First-principles data

vdW-DF2 gives monoclinic CaS3Sn2SrTe (space group Pm) a mean atomic volume of 30.9 Å3/atom.
PET-OMAD-S (machine-learned potential) predicts that CdHg4SSe4 (space group Imm2) has a mean atomic volume of 28.0 Å3/atom.
DFT-PBEsol predicts that tetragonal AgHg2InSe4 (space group I-42m) has a mean atomic volume of 28.1 Å3/atom.
Experimentally, Se2Sn (P-3m1) has a volume of 25.73 Å³/atom (diffraction). optB88-vdW gives tetragonal Se2Sn (space group I4/mmm) a mean atomic volume of 25.3 Å3/atom.
DFT-HSE06 gives monoclinic ClCsKO2 (space group Cm) a mean atomic volume of 27.9 Å3/atom.
r2SCANh gives orthorhombic CaIn2O4 (space group Cmcm) (+1% (100) biaxial strain) a mean atomic volume of 12.7 Å3/atom.
DFT-HSE06 predicts that orthorhombic GeN (space group Pnnm) has a mean atomic volume of 14.5 Å3/atom.
optB88-vdW predicts that CaYPt4In2 (space group P-6m2) has a mean atomic volume of 20.6 Å3/atom.
SevenNet-l3i5 (machine-learned potential) gives Eu2NiPdZn2Al4 (space group Amm2) a mean atomic volume of 19.5 Å3/atom.
BLYP predicts that hexagonal Al2GaPtSr2 (space group P-6m2) has a mean atomic volume of 27.4 Å3/atom.
DFT-PBEsol predicts that orthorhombic WZr3 (space group Immm) has a mean atomic volume of 20.3 Å3/atom.
DFT-PBEsol predicts that monoclinic Ag4BaSb4Sr3 (space group C2/m) has a mean atomic volume of 28.2 Å3/atom.
DFT-PBEsol predicts that monoclinic CoSi (space group C2/m) (remark: doubtful: it relaxed to a cell whose proportions differ from the given one's by over 8%) has a mean atomic volume of 11.9 Å3/atom.
CHGNet 0.3.0+D3(BJ) (machine-learned potential) gives rhombohedral F3MoO3Rb3 (space group R3) a mean atomic volume of 19.2 Å3/atom.
MS0 predicts that TaCo2P2 (space group P-3m1) has a mean atomic volume of 12.8 Å3/atom.
DFT-HSE06 gives monoclinic CaS4Sr (space group P2/c) a mean atomic volume of 24.9 Å3/atom.
r2SCAN+D3(BJ) predicts that monoclinic Cl2LaSe2 (space group C2/m) has a mean atomic volume of 29.9 Å3/atom.
DFT-r2SCAN gives orthorhombic Cd4HgSe2Te3 (space group Imm2) a mean atomic volume of 32.6 Å3/atom.
HSE06+D3(BJ) predicts that monoclinic GaInTe3 (space group P21/m) has a mean atomic volume of 31.5 Å3/atom.
DFT-PBEsol gives rhombohedral BGa5InP7 (space group R3m) a mean atomic volume of 19.6 Å3/atom.
DFT-HSE06 predicts that stannite Cu2GeTe4Zn (-1.5% axial strain in the [110] direction) has a mean atomic volume of 27.3 Å3/atom.
PET-OMAD-S (machine-learned potential) gives tetragonal AlBa2Ga3Te8 (space group P-42m) a mean atomic volume of 33.6 Å3/atom.
DFT (LDA) predicts that trigonal GeMoSi (space group P3212) has a mean atomic volume of 13.8 Å3/atom.
DFT-r2SCAN gives monoclinic CoTa5 (space group P2/m) a mean atomic volume of 16.8 Å3/atom.
DFT-PBEsol gives TaNb3BiN3 (space group Cm) a mean atomic volume of 14.7 Å3/atom.
DFT-HSE06 predicts that monoclinic Sb3SeTe2Y6 (space group C2/m) has a mean atomic volume of 28.4 Å3/atom.
mBEEF predicts that monoclinic CGeSi2 (space group Cm) has a mean atomic volume of 14.7 Å3/atom.
r2SCAN+rVV10 gives tetragonal Cu2SiTe4Zn (space group I-4) a mean atomic volume of 26.2 Å3/atom.
DFT-r2SCAN predicts that TlRbBi2S4 (space group C2) has a mean atomic volume of 31.5 Å3/atom.
PET-OMat-S (machine-learned potential) gives trigonal Fe2S3Y (space group P-3m1) (remark: not the ground state) a mean atomic volume of 17.1 Å3/atom.
MACE-MPA-0 (machine-learned potential) predicts that Mn6N (space group P-31m) has a mean atomic volume of 10.5 Å3/atom.
vdW-DF2 gives cubic AlHfIrRu (space group F-43m) (+1% axial strain in the [111] direction) a mean atomic volume of 16.5 Å3/atom.